* chalcopyrite-type CuPN2, -1.2% biaxial strain in the (001) plane: HSE lattice parameter a 4.429 Å, c-axis lattice parameter 7.715 Å, density 5.379 g/cc, average distance from each atom to its closest neighbor 1.750 Å, shortest Cu–neighbor distance in the first coordination shell 2.096 Å, longest center-to-vertex distance in the Cu coordination polyhedron 2.096 Å; vs observed: unstrained CuPN2 (I-42d): a = 4.503, c = 7.616 Å (powder X-ray diffraction)